## zabuyelite (Li2CO3) (C2/c)
PBE0 results
calculated band gap: 8.1 eV
experiment: optical gap = 7.5 eV (roughly, between 7.1 and 7.6 eV by the onset's assumed shape, at 295 K, by reflection electron energy loss spectroscopy)

## tetragonal PtS (platinum monosulfide) (P42/mmc), based on the r2SCAN crystal structure
B3LYP results
calculated band gap: 2.0 eV
experiment: band gap = 0.64 eV (tetragonal, B17, polycrystal, thermal gap, p-type)